When Pt<sub>3</sub>Pd<sub>3</sub>Ge<sub>8</sub> in Pm (Pm ordered phase, 75% dissimilar pairs) is calculated with PET-OMat-S (machine-learned potential), the compression modulus is 112 GPa. When WTa4 in C2/m is calculated with r²SCAN, the D<sub>calc</sub> is 17.13 g cm⁻³, the mean nearest-neighbor separation is 2.807 Å, the a-axis length is 13.49 Å, the cell length b is 4.620 Å, the length of lattice vector c is 2.852 Å and the conventional unit cell angle β is 98.08 °. When Zn<sub>2</sub>MnSrBaAs<sub>2</sub>O<sub>2</sub> in I4mm is calculated with MACE-MPA-0 (machine-learned potential), the compression modulus is 66 GPa. We ran PBEsol+DMFT on Y2Co8SiGe in Immm and found that its largest long-lived d-shell local moment in the paramagnetic state is 0.666 μB, its largest instantaneous d-shell magnetic moment is 1.550 μB and its ratio of the quasiparticle effective mass to the band mass is 2.154. When Pt<sub>3</sub>MoTi<sub>4</sub> in P4/mmm is calculated with LAK (remark: doubtful: it includes the strain energy of another functional's geometry), the ΔH<sub>f</sub> is -0.76 eV atom⁻¹. Measurements on C20H16Br2 (P-1) at ambient pressure find a volume of 10.60 Å³/atom (133 K, diffraction). When C<sub>20</sub>H<sub>16</sub>Br<sub>2</sub> in P-1 (1.5 GPa) is calculated with r2SCAN+D3(BJ), the average volume per atom is 9.3 Å^3/atom. When C<sub>12</sub>H<sub>12</sub>CrO<sub>6</sub> in R3 (1 GPa) is calculated with r2SCAN+D3(BJ) (remark: doubtful: two programs disagree under rVV10), the electron effective mass is 6.14 m₀. When Ga2Al4P3Sb3 in P-4m2 (P-4m2 order with 44% unlike pairs) is calculated with GGA-PBEsol, the E<sub>rel</sub> (reference: P-4m2 ordering, 22% unlike pairs) is 0.966 meV per atom.